## CdS [P6_3mc, No. 186]
WC results
calculated smallest direct gap: 1.195 eV
experiment: CdS (sphalerite, F-43m): band gap 2.42 eV (298 K)

## rh-In2O3, (0001) slab, 4.9-Å-thick slab
HSE06@PBE results
calculated smallest direct gap: 2.542 eV
experiment: bulk In2O3 (Ia-3): band gap 2.95 eV (ceramic, diffuse reflectance)

## FeS2, (001)-oriented slab, ~8 Å thick, outermost S replaced by Se
HSEsol results
calculated smallest direct gap: 2.003 eV

## AgGaSeTe [Cm, No. 8], (010) slab, 4.0-Å-thick slab
r2SCAN+rVV10 results
remark: doubtful: the gap is so narrow that the bands may be crossed or inverted
calculated smallest direct gap: 0.061 eV

## RhTaO4 [I4_1md, No. 109], (110) slab, 4.7-Å-thick slab
PBEsol results
calculated smallest direct gap: 0.998 eV

## beta-ZrNCl, 2D form, 1L
HSEsol results
calculated smallest direct gap: 3.215 eV
experiment: bulk ZrNCl (R-3m): smallest direct gap 3.4 eV (at an unstated temperature, by optical absorption)

## beta-GaSe, 2D form, number of layers: 2
PBE0@PBE results
calculated smallest direct gap: 2.999 eV
experiment: bulk GaSe (P63/mmc): smallest direct gap 1.97 eV (powder, diffuse reflectance)

## ZrSnS4, (110)-oriented slab, t_film ≈ 8 Å, surface ∥ parent {100}_cubic, outermost S → Se
HSE06@PBE results
calculated smallest direct gap: 1.675 eV